Calculated properties

Compound, Symmetry, Case, Method, Theoretical E_gap [eV], experiment
SiSn, P3m1, "(11-20) surface plane, H-terminated 8.5 Å slab", HSE06@PBE, 1.8, -
MgO, Fm-3m, "(110) surface, 10.5 Å film", DFT-PBE, 2.0, bulk MgO (Fm-3m): band gap = 7.8 eV
LiCaN, Pnma, "(010) surface plane, 5.4 Å slab", DFT-r2SCAN, 0.9, -
SnGe, P63mc, "(10-10) surface plane, H-terminated 7.4 Å slab", DFT-PBE, 0.9, -
In2AlNAs2, Imm2, -, DFT-PBEsol, 0.0, -
SiWN2, P3m1, "(11-20) surface, 5.8 Å film", DFT-PBE, 0.0, -
HfTiZr2O8, P-1, -, DFT-r2SCAN, 2.8, -
Bi2O2Se, I4/mmm, "(101) surface, 3.7 Å film", HSE06@PBE, 2.4, -
WMoS2Se2, Cm, "sheet, 5 layers", DFT-PBEsol, 0.9, "WMoS2Se2 (alloy, P63/mmc): optical gap = 1.74 eV (nanostructure, UV-Vis absorbance)"
Ti, -, "thin film exposing the (0001) face, with a thickness of about 12 Å", PBEsol+SOC, 0.0, -
ilmenite-type ZnSiO3, R-3, -, HSE06@PBE, 5.5, -
MgZnGeO4, C2/m, -, HSE06@PBE, 4.2, -
HfZrS4, C2/m, "sheet, 1 layer", DFT-HSE06, 1.9, -
WSTe, P-3m1, "freestanding sheet, 5L", HSE06@PBE, 0.7, -
GaAlN2, P3m1, "(11-20) surface plane, 7.9 Å slab", HSE06@PBE, 3.3, -
TaNbSb2, Imm2, "(010) surface plane, 7.4 Å slab", DFT-PBEsol, 0.0, -
TiWC, P3m1, -, DFT-PBEsol, 0.0, -
YNbO4, P2/c, -, PBE0@PBE, 6.1, "YNbO4 (monoclinic fergusonite, C2/c): band gap = 4.56 eV (powder, 300 K, diffuse reflectance)"
Ga3Al2P4As, Cm, "(010) surface, 3.9 Å film", DFT-PBE, 1.9, -
GeSiO4, P-421m, -, DFT-PBE, 2.7, -
RuNiSi2, P21, -, DFT-r2SCAN, 0.0, -
Bi2Sb2Se3Te3, -, freestanding sheet, DFT-HSE06, 1.0, -
NaBiTe2, R-3m, -, HSE06@PBE, 1.6, -
Pd8SnPb3Ge4, Cm, -, DFT (LDA), 0.0, -
Zr3Si2, P4/mbm, -, DFT-r2SCAN, 0.0, -
NaH, Fm-3m, -, DFT-HSE06, 4.9, -
Ni2SSe, P-6m2, "(11-20) surface, 3.5 Å film", DFT-PBEsol, 0.0, -
Mn2CoNiP2, Pmn21, "(100) surface plane, 5.1 Å slab", DFT-PBEsol, 0.0, -
V3Ga, Cmmm, "(010) surface plane, 6.2 Å slab", RPBE+SOC, 0.0, "bulk V3Ga (phase not stated): band gap = 0 eV (a metal, no gap)"
LiAg3, Fmmm, -, DFT-PBE, 0.0, -
CdPb3O4, P4mm, "freestanding sheet, layer number N = 1", PBE0@PBE, 3.4, -
BaAlSiH, P3m1, "(11-20) surface plane, 10.8 Å slab", DFT-PBEsol, 0.4, -